Simulation summary

crystal, space group, case, functional, remark, result, measured
NiAs-type MoN, "P63/mmc, no. 194", -, r²SCAN, -, volume 10.0 Å³ per atom, MoN (P63mc): volume 10.01 Å³/atom (diffraction)
Al3In3N3P2Sb, "Pmm2, no. 25", -0.5% (100) biaxial strain, r²SCAN, -, lattice constant a 3.940 Å; lattice constant b 10.33 Å; lattice constant c 5.373 Å; density 4.944 g/cm³; mean distance to the nearest neighbour 2.144 Å; shortest distance from Sb to its first shell of neighbours 2.566 Å, -
Ga2In2S5Se, "C2, no. 5", -, r²SCAN, -, formation energy -0.64 eV per atom, -
CaMgNi4, "F-43m, no. 216", -, GGA-PBEsol, -, density of states within about 0.2 eV of the Fermi level 1.078 states/eV per atom, -
AlAsGa2Sb2, "C2221, no. 20", -, PET-MAD-S 1.6 (machine-learned potential), -, formation energy -0.32 eV per atom, -
CuMn7N2, "P4/mmm, no. 123", -, PBEsol+DMFT, -, largest lasting moment of a d shell in the paramagnet 3.905 μB; largest instantaneous moment of a d shell 3.991 μB, -
Cu2Ge5SiSr2, "Amm2, no. 38", -, MACE-MPA-0 (machine-learned potential), -, bulk modulus 55 GPa, -
Au4BiIn2Sb, "Fmmm, no. 69", -, AM05, doubtful: it relaxed to a cell whose proportions differ from the given one's by over 8%, volume 23.1 Å³ per atom, -
CsK5P2, "P3m1, no. 156", -, HSE, -, calculated band gap 0.70 eV, -
8H-CSi, -, [11-20]–[1-100] shear strain: +5.4%, DFT-LDA, -, median energy of the optical transitions 7.246 eV, -
CO2, "P42/mnm, no. 136", P = 3 GPa, LC-ωPBE, -, calculated smallest direct gap 15.06 eV, -
PdScSn, "P-62m, no. 189", uniaxial strain ∥ [0001]: -1%, AM05, -, density of states within about 0.2 eV of the Fermi level 0.383 states/eV per atom, -